Experiment gives unstrained KLiSe (P4/nmm) a volume of 24.62 Å³/atom (diffraction). We ran GGA-PBEsol on KLiSe (P4/nmm) (-0.8% uniaxial strain along [100]) and found that its atomic volume is 23.7 Å^3/atom.

We ran GGA-PBE on ordered In1.5Al0.5AsBi (Cm, #8) and found that its atomic volume is 32.5 Å^3/atom.